{"compound": "Mn2CoZnO4", "space_group": "I-42m", "method": "r2SCAN+U", "volume [Å³/atom]": 12.5}
{"compound": "AuF", "space_group": "Cmcm", "method": "DFT (r2SCAN)", "volume [Å³/atom]": 15.2}
{"compound": "RuZrP2", "space_group": "Pmn2_1", "method": "r2SCAN+rVV10", "volume [Å³/atom]": 16.1}
{"compound": "Cr2GeTe3", "space_group": "P-3", "method": "r2SCAN+rVV10", "volume [Å³/atom]": 24.9}
{"compound": "Ni3Zn3Cd2Mg13O21", "space_group": "Cm", "method": "r2SCAN+U", "volume [Å³/atom]": 9.7}
{"compound": "Cu3LaSb2", "space_group": "P4/nmm", "method": "r2SCAN+rVV10", "volume [Å³/atom]": 20.8}
{"compound": "RuFeCo2S5", "space_group": "I-4", "method": "r2SCAN+rVV10", "volume [Å³/atom]": 15.6}
{"compound": "Zr3Be3Si2B", "space_group": "Cmcm", "method": "DFT (r2SCAN)", "volume [Å³/atom]": 13.6}
{"compound": "Ca2OSe", "space_group": "Pmmm", "method": "DFT (r2SCAN)", "volume [Å³/atom]": 20.2}
{"compound": "VFeO3", "space_group": "P2_1/c", "method": "r2SCAN+U", "volume [Å³/atom]": 9.8}
{"compound": "GeV2Se5", "space_group": "Pm", "method": "r2SCAN+rVV10", "volume [Å³/atom]": 22.4}
{"compound": "WV2O7", "space_group": "P2_1/c", "method": "r2SCAN+U+rVV10", "volume [Å³/atom]": 10.7}
{"compound": "Ga7Cr2Ge", "space_group": "R-3m", "method": "DFT (r2SCAN)", "volume [Å³/atom]": 17.4}
{"compound": "AuCa4Sb3", "space_group": "I-42d", "method": "DFT (r2SCAN)", "volume [Å³/atom]": 28.7}
{"compound": "ZrRe2B3", "space_group": "Cmcm", "method": "DFT (r2SCAN)", "volume [Å³/atom]": 10.9}
{"compound": "MgBe2C3N6", "space_group": "P-3c1", "method": "DFT (r2SCAN)", "volume [Å³/atom]": 11.4}
{"compound": "V5Nb2O10", "space_group": "P-1", "method": "DFT (r2SCAN)", "volume [Å³/atom]": 11.2}
{"compound": "Ga2SiN3", "space_group": "C2/m", "method": "DFT (r2SCAN)", "volume [Å³/atom]": 11.7}
{"compound": "Ni2SeS", "space_group": "Pbcm", "method": "r2SCAN+rVV10", "volume [Å³/atom]": 14.9}
{"compound": "MnSc4", "space_group": "C2/m", "method": "DFT (r2SCAN)", "volume [Å³/atom]": 22.7}
{"compound": "Fe3O4", "space_group": "Imma", "method": "r2SCAN+U", "volume [Å³/atom]": 10.7, "lab value": "Fe3O4 (Fd-3m): volume = 10.50 Å³/atom (diffraction)"}
{"compound": "MgZn3O4", "space_group": "Pm-3m", "method": "DFT (r2SCAN)", "volume [Å³/atom]": 9.6}
{"compound": "Pt2AgS3", "space_group": "C2/m", "method": "DFT (r2SCAN)", "volume [Å³/atom]": 18.9}
{"compound": "Mn5Nb2Ti3", "space_group": "R-3m", "method": "DFT (r2SCAN)", "volume [Å³/atom]": 15.0}
{"compound": "MoCu3O3", "space_group": "P2_1/m", "method": "DFT (r2SCAN)", "volume [Å³/atom]": 12.4}
{"compound": "LaAg3SnO5", "space_group": "P21/c", "method": "r2SCAN+rVV10", "volume [Å³/atom]": 14.6}
{"compound": "InLiF4", "space_group": "P2/c", "method": "DFT (r2SCAN)", "volume [Å³/atom]": 11.4, "lab value": "InLiF4 (Pbcn): volume = 11.54 Å³/atom (diffraction)"}
{"compound": "In3ScS6", "space_group": "C2/c", "method": "r2SCAN+rVV10", "volume [Å³/atom]": 23.3}
{"compound": "MgGaBi", "space_group": "P3m1", "method": "r2SCAN+rVV10", "volume [Å³/atom]": 25.1}
{"compound": "CoPd14Tl5BH4", "space_group": "P4/m", "method": "DFT (r2SCAN)", "volume [Å³/atom]": 13.8}
{"compound": "Ag3BaP", "space_group": "Cmcm", "system": "non-spin-polarized", "method": "DFT (r2SCAN)", "volume [Å³/atom]": 22.6}
{"compound": "TiSrO", "space_group": "C2/m", "method": "DFT (r2SCAN)", "volume [Å³/atom]": 17.3}